DFT results

α-bismuth ferrite by MS2 (remark: not the ground state; doubtful: it includes the strain energy of another functional's geometry) -> formation energy per atom -1.2 eV/atom
ordered MoS1.5Te0.5 in Imm2 by PBE+D3(BJ) -> mh* (harmonic average over directions) 2.598 m0
SrHfO3 in Imma by PW91 (remark: doubtful: it includes the strain energy of another functional's geometry) -> formation energy per atom -3.5 eV/atom; vs expt.: SrHfO3 (monoclinic): formation enthalpy = -1827 kJ/mol
Fe3RhN in Pm-3m, +1.6% biaxial strain in the (111) plane, other dimensions held by LDA -> electronic density of states near the Fermi level (within about 0.2 eV) 1.201 states/eV per atom, spin polarization P close to the Fermi level -5.92 %, maximum local spin moment 2.036 μB, strain energy 6.445 meV per atom, mean in-plane stress σ∥ (positive = tensile) 6.991 GPa
ordered Si0.5Sn0.5 in Pmma by SevenNet-l3i5 (machine-learned potential) -> Debye temperature from elastic constants 257.5 K
PbZnTe2 in I4/mcm by PET-MAD-S 1.6 (machine-learned potential) (remark: without LO-TO splitting) -> top zone-centre optical mode 190 cm⁻¹
rutile MgF2 in P42/mnm, +1% biaxial strain in the (001) plane by SevenNet-0 (machine-learned potential) -> strain energy 1.130 meV per atom, mean in-plane stress σ∥ (positive = tensile) 1.578 GPa
TaW2ReS8 in Pmm2 by rVV10 -> electronic density of states near the Fermi level (within about 0.4 eV) 0.344 states/eV per atom
ordered In0.5Ga0.5Sb0.5As0.5 in R3m by WC -> formation energy per atom -0.1 eV/atom
Ruddlesden-Popper Sr2TiO4 in I4/mmm, at 2 GPa by WC -> volume per atom 13 A^3/atom; vs expt.: Sr2TiO4 (I4/mmm) at ambient pressure: volume = 13.58 Å³/atom (diffraction)
Ta4Ti2N3 in C2/m by PBEsol -> volume per atom 13 A^3/atom
Sr2RuNbO6 in P4/mmm by PBEsol -> formation energy per atom -2.5 eV/atom